Task: estimate the MS2 result for Mg5PbS3Se3 (Cm, No. 8).
Answer: mean atomic volume 26 Å³ per atom

Q: What does SevenNet-0 (machine-learned potential) give for CCo3Pb (Pm-3m, No. 221)?
A: The mean atomic volume is 12 Å³ per atom.

Task: estimate the GW (G0W0 from LDA) result for GeMgO3 (P4mm, No. 99) (under 1 GPa).
Answer: computed smallest direct gap 4.621 eV
Experimentally, GeMgO3 (Pbca) at ambient pressure has an optical gap of 5.68 eV (polycrystal, 295 K, diffuse reflectance).

Q: What does PBEsol give for Ga3AlSbPAs2 (Pm) (-1.5% biaxial strain in the (001) plane)?
A: The mean atomic volume is 23 Å³ per atom.